Calculated properties

Within EAM (force field), 3C-Ag (pressure: 3 GPa) is found to have a volume per atom of 16.6 Å3/atom. As measured, Ag (Fm-3m) at ambient pressure has a volume of 17.06 Å³/atom (diffraction).

Within PET-MAD-S 1.6+D3(BJ) (machine-learned potential), Ba3WO6 (space group R-3) is found to have a Hill shear modulus of 25.50 GPa, a VRH Young's modulus of 70.16 GPa, a single-crystal elastic constant C11 of 136.2 GPa, a single-crystal elastic constant C12 of 70.43 GPa, a single-crystal elastic constant C13 of 75.90 GPa and a single-crystal elastic constant C33 of 129.8 GPa.

Within DFT (PBE), CO2 (space group C2/c) is found to have a volume per atom of 8.0 Å3/atom. Experimentally, CO2 (Pa-3) has a volume of 14.82 Å³/atom (150 K, diffraction).

NaLiNb2O6 (space group R3, #146) (+3% uniaxial deformation along [0001]) was studied in DFT (PBE), where its ⟨ε⊥⟩ equals -0.622 %.

CuAlTi2O6 (space group P4/mmm, #123) was studied in DFT (PBE), where its formation energy from the elements equals -1.89 eV atom⁻¹.

antiferrodistortive SrTiO3 was studied in DFT (PBEsol), where its crystallographic density Dx equals 5.183 g cm⁻³, its average nearest-neighbor distance ⟨dNN⟩ equals 2.084 angstrom, its unit-cell edge length a equals 5.487 angstrom, its c equals 7.809 angstrom and its average Ti-site bond length (6 nearest neighbors) equals 1.950 angstrom. When it is measured, a = 5.507, c = 7.796 Å (50 K). When SrTiO3 (isometric, Pm-3m) is measured, the density is 5.13 g/cm³ (single crystal).

Ti4MoCN4 (space group Imm2) was studied in DFT (PBE), where its volume per atom equals 9.8 Å3/atom.

Cu2TeSe (space group P-6m2) was studied in revPBE, where its density of states within about 0.2 eV of the Fermi energy equals 0.620 states/eV per atom.

RbNiBiF6 (space group Imma, #74) was studied in r2SCAN meta-GGA, where its highest spin moment of any atom equals 1.750 μ_B.

TiNbO4 (space group Cmmm, #65) was studied in DFT (PBEsol), where its unit-cell edge length a equals 6.621 angstrom, its b-axis length equals 6.759 angstrom, its c equals 2.952 angstrom, its crystallographic density Dx equals 5.148 g cm⁻³ and its average nearest-neighbor distance ⟨dNN⟩ equals 1.980 angstrom.

Ba3V2MoO9 (space group P1, #1) was studied in PBE+U, where its highest spin moment of any atom equals 1.830 μ_B.

Mg2MnVF10 (space group P2_1/c, #14) was studied in r2SCAN meta-GGA, where its highest spin moment of any atom equals 3.790 μ_B.

Within DFT (PBE), SnGe2SeTe2 (space group Imm2, #44) ((001) in-plane biaxial strain of +2.4%) is found to have a volume per atom of 29.3 Å3/atom.

Within revTPSS, BaSrRu2O6 (space group Amm2, #38) (remark: doubtful: it includes the strain energy of another functional's geometry) is found to have a formation energy from the elements of -1.70 eV atom⁻¹.

WP (space group I41md) was studied in DFT (PBEsol), where its softest optical mode frequency at q = 0 (negative if unstable) equals 116.2 cm^-1.

Within r²SCAN+rVV10, KBiTi2O6 (space group Pmm2, #25) (keeping the KBiZr2O6 lattice) is found to have a computed direct band gap of 2.944 eV. In experiments on unstrained K0.5Bi0.5TiO3 (alloy, P4mm), the optical gap is 3.01 eV (ceramic, direct-gap Tauc plot, UV-visible Tauc plot).

Within PET-OMat-S (machine-learned potential), Zr6CoAl2 (space group P-62m, #189) (uniaxial strain ∥ [11-20]: +4.5%, transverse dimensions constant) is found to have a strain energy per atom of 18.40 meV per atom and a tension-positive uniaxial stress of 6.273 GPa.

Within DFT (PBE), YNbO4 (space group Cmmm, #65) (pressure: 3 GPa) is found to have a computed energy band gap of 2.37 eV. When YNbO4 (monoclinic fergusonite, C2/c) at ambient pressure is measured, the band gap is 4.56 eV (powder, 300 K, diffuse reflectance).

Within r2SCAN meta-GGA, In4GaScN6 (space group Cm) (on the lattice of In4GaAlN6) is found to have a me* of 0.19 m0.

Sr2ZrTiO6 (space group Amm2, #38) was studied in rigid-ion Morse (force field) (remark: doubtful; without LO-TO splitting), where its highest phonon wavenumber at q = 0 (without LO–TO splitting) equals 963 cm^-1.

Within PET-OMat-S (machine-learned potential), ZrTi5N6 (space group C2/m) (-1.2% uniaxial strain along [100]) is found to have a volume per atom of 10.0 Å3/atom.

WTaCAl (space group R3m) was studied in MACE-MPA-0 (machine-learned potential), where its single-crystal elastic constant C44 equals 29.66 GPa, its polycrystalline Poisson's ratio ν (Hill average) equals 0.357, its vL (polycrystal) equals 4.631 km/s, its speed of sound (shear waves, polycrystal) equals 2.185 km/s and its Debye characteristic temperature from elastic data equals 302.0 K.

Within vdW-DF-C09, TaMo2ReS8 (space group Pmm2, #25) (remark: doubtful: it includes the strain energy of another functional's geometry) is found to have a formation energy from the elements of -1.17 eV atom⁻¹.

Within DFT (PBEsol), ZrTa2Nb3N6 (space group Cm, #8) (+0.75% uniaxial deformation along [001]) is found to have a volume per atom of 10.7 Å3/atom.

wurtzite CdSe (space group P63mc) was studied in r2SCAN meta-GGA (remark: without LO-TO splitting), where its highest phonon wavenumber at q = 0 (without LO–TO splitting) equals 184 cm^-1.

Within DFT (PBEsol), CdNiO2 (space group R-3m) is found to have a unit-cell edge length a of 3.120 angstrom, a c of 15.40 angstrom, a crystallographic density Dx of 7.795 g cm⁻³ and an average nearest-neighbor distance ⟨dNN⟩ of 2.159 angstrom.

Within PBE+D3(BJ), Re2SSe3 (space group P3m1, #156) is found to have a crystallographic density Dx of 9.650 g cm⁻³, an average nearest-neighbor distance ⟨dNN⟩ of 2.484 angstrom, a unit-cell edge length a of 3.168 angstrom, a c of 12.70 angstrom and an average Re-site bond length (6 nearest neighbors) of 2.504 angstrom.

Within PET-MAD-S 1.6+D3(BJ) (machine-learned potential), CuGaCl2Br2 (space group Cm, #8) (remark: without LO-TO splitting) is found to have a highest phonon wavenumber at q = 0 (without LO–TO splitting) of 277 cm^-1.

Within PET-OMat-S (machine-learned potential), NaCl-type SnAs is found to have a K0 of 66 GPa.

PbZnS2 (space group P-6m2, #187) was studied in rVV10, where its computed direct band gap equals 0.354 eV.

A two-dimensional structure of SnSeTe was studied in DFT (PBEsol), where its density of states within about 0.2 eV of the Fermi energy equals 0.622 states/eV per atom.

Mg2Cl3Br (space group P-6m2, #187) was studied in r2SCAN meta-GGA, where its volume per atom equals 26.7 Å3/atom.